{"compound": "CuAlO2", "space_group": "R-3m", "method": "DFT (PBE)", "theoretical Eg (direct) [eV]": 0.952}
{"compound": "Sn2Ge2Se3Te", "space_group": "Pm", "system": "+1.6% uniaxial strain along [010]", "method": "DFT-LDA", "theoretical Eg (direct) [eV]": 0.402}
{"compound": "PbCdSeTe", "space_group": "R3m", "system": "-1.6% uniaxial strain along [0001]", "method": "r2SCAN meta-GGA", "theoretical Eg (direct) [eV]": 1.149}
{"compound": "LiHZnP2O7", "space_group": "P-1", "method": "HSE06@PBE", "theoretical Eg (direct) [eV]": 6.486}
{"compound": "α-LiFeO2-type InLiO2", "method": "mBJ", "theoretical Eg (direct) [eV]": 4.369}
{"compound": "Sn9Si3O16", "space_group": "C222", "system": "+3% biaxial strain in the (001) plane", "method": "r2SCAN+rVV10", "theoretical Eg (direct) [eV]": 1.998}
{"compound": "Pb2SSe", "space_group": "P-4m2", "observed": "PbS0.5Se0.5 (alloy, Fm-3m): band gap = 0.33 eV (300 K)", "method": "HSE06 hybrid DFT", "theoretical Eg (direct) [eV]": 1.413}
{"compound": "SiC", "space_group": "P3m1", "system": "-1.2% biaxial strain in the (10-10) plane", "observed": "unstrained SiC (3C, F-43m): smallest direct gap = 6.0 eV (298 K)", "method": "GFN1-xTB (tight binding)", "theoretical Eg (direct) [eV]": 2.900}
{"compound": "W2MoS6", "system": "sheet, +1.2% uniaxial strain along a shortest lattice vector", "method": "HSE03", "theoretical Eg (direct) [eV]": 2.213}
{"compound": "Ge4TeSe3", "space_group": "R3m", "system": "+3.6% uniaxial strain along [0001], other dimensions held", "method": "DFT (PBEsol)", "theoretical Eg (direct) [eV]": 0.186}
{"compound": "rutile-type CaBr2", "method": "DFT (PBE)", "theoretical Eg (direct) [eV]": 4.422}
{"compound": "Cu2O", "space_group": "Pn-3m", "system": "-3% uniaxial strain along [111]", "observed": "unstrained Cu2O (Pn-3m): band gap = 2.0 eV (0 K)", "method": "HSE06 hybrid DFT", "theoretical Eg (direct) [eV]": 2.042}
{"compound": "Li2ClI", "space_group": "R-3m", "system": "-3.6% biaxial strain in the (10-10) plane", "method": "GW (G0W0 from PBE)", "theoretical Eg (direct) [eV]": 5.044}
{"compound": "Sc2Ge2Te5", "space_group": "P-3m1", "system": "at 4 GPa", "method": "GLLB-SC", "theoretical Eg (direct) [eV]": 0.796}
{"compound": "Zr3Si3N8", "space_group": "C2", "system": "at 8 GPa", "method": "WC", "theoretical Eg (direct) [eV]": 1.499}
{"compound": "NiHfGe", "space_group": "F-43m", "system": "on the lattice of HfNiSn", "method": "WC", "theoretical Eg (direct) [eV]": 1.231}